With PBEsol, we obtain for CoNi3 (space group I4/mmm) (+2% uniaxial strain along [001]) a volume of 10.5 Å³/atom.

With HSE06@PBE, we obtain for ordered GeS0.25Se0.75 (space group Pm, #6) (uniaxial strain ε = +2.4% along [100]) a computed smallest direct gap of 1.803 eV.

With r2SCAN+rVV10, we obtain for ordered Hf0.75Zr0.25Se1.25Te0.75 (space group Pm, #6) (under biaxial strain of -1.5% in the (001) plane) a volume of 27.0 Å³/atom.

With PET-OMat-S (machine-learned potential), we obtain for Sm2YCdZn4 (space group R-3m, #166) (-3% strain along [0001], no Poisson relaxation) an energy relative to the unstrained cell of 6.619 meV/atom and a uniaxial stress, positive in tension of -3.288 GPa.

In experiments on unstrained AuTeI (P21/c), the volume is 32.36 Å³/atom (diffraction). Calculations on AuTeI (space group P21/c, #14) (under biaxial strain of +3% in the (010) plane) with SevenNet-l3i5+D3(BJ) (machine-learned potential) (remark: doubtful: it relaxed to a cell whose proportions differ from the given one's by over 8%) yield a volume of 30.5 Å³/atom.

Calculations on Cu2PdSn (space group F-43m, #216) with PET-OMat-S (machine-learned potential) yield an elastic constant C11 of 119.0 GPa, an elastic constant C12 of 123.1 GPa and an elastic constant C44 of 47.93 GPa.

Calculations on VCrB7C (space group Pm, #6) with PBE (remark: doubtful: it includes the strain energy of another functional's geometry) yield a formation energy of -0.23 eV/atom.

With PBEsol, we obtain for Ce2HfO6 (space group Immm, #71) a formation energy of -3.54 eV/atom.

With PBEsol, we obtain for AuAg3 (space group Pmmn, #59) (uniaxial strain ε = +1.2% along [010]) a longest distance from Ag to its first shell of neighbours of 2.907 Å and a mean transverse strain of -0.365 %.

With SevenNet-l3i5 (machine-learned potential), we obtain for Mn3Fe3Sn2 (space group P-6m2, #187) a shear modulus (Hill average) of 54.53 GPa, a Young's modulus (Hill average) of 147.1 GPa, an elastic constant C11 of 226.6 GPa, an elastic constant C12 of 131.9 GPa, an elastic constant C13 of 113.2 GPa and an elastic constant C33 of 291.0 GPa.

Calculations on Zr2AlC MAX phase (space group P63/mmc) (-2% biaxial strain in the (0001) plane) with PBEsol yield a volume of 16.5 Å³/atom.

With PBE+D3(BJ), we obtain for In2AlTe2S2 (space group P3m1, #156) (at 4.5 GPa) a density of states at the Fermi level of 0.469 states/eV per atom.

With r2SCAN, we obtain for Cs2HfBr3I3 (space group R3m) a volume of 41.8 Å³/atom.

Calculations on La2PtAu (space group Amm2) with AM05 yield a density of states within about 0.2 eV of the Fermi level of 0.808 states/eV per atom.

In experiments on FeSi (P213), the band gap is 0.06 eV (B20, approximate value). With PBE, we obtain for epsilon-iron monosilicide (remark: doubtful: the gap is so narrow that the bands may be crossed or inverted) a computed band gap of 0.14 eV.

With r2SCAN, we obtain for Ge5Si2C3 (space group Cm, #8) (at 4 GPa) a density of states within about 0.2 eV of the Fermi level of 0.221 states/eV per atom.